Simulation summary

WC gives Mo (molybdenum) in No. 229 a density of states within about 0.2 eV of the Fermi level of 0.624 states/eV per atom, a mean Fermi velocity of 8.035 10⁵ m/s, a Drude plasma energy (mean over directions) of 8.845 eV and a resistivity times mean free path, ρλ (mean over directions) of 5.827 10⁻¹⁶ Ω m². In experiments on it, the plasma energy is 5.78 eV (from infrared Drude fit, optical). In experiments on Mo (Im-3m), the product of resistivity and mean free path is 6.2 10⁻¹⁶ Ω m² (film, 295 K, by Fuchs' model, Fuchs-Sondheimer fit of resistivity against thickness).
MACE-MPA-0 (machine-learned potential) predicts that α-nickel sulphide in No. 194 (+2% biaxial strain in the (0001) plane, other dimensions held) (remark: without LO-TO splitting) has a top optical phonon of 249 cm⁻¹. As measured, unstrained NiS (R3m) has a highest zone-centre phonon of 370 cm⁻¹ (Raman).
DFT (r2SCAN) predicts that V₂RuCoSi₂ in No. 31 has a volume of 12.7 Å³ per atom.
PET-MAD-S 1.6 (machine-learned potential) predicts that PbCdSeTe in No. 160 has an elastic constant C44 of 18.47 GPa, a Poisson's ratio (Hill average) of 0.335, a longitudinal speed of sound in a polycrystal of 3.063 km/s, a transverse speed of sound in a polycrystal of 1.527 km/s and an elastic Debye temperature of 166.6 K.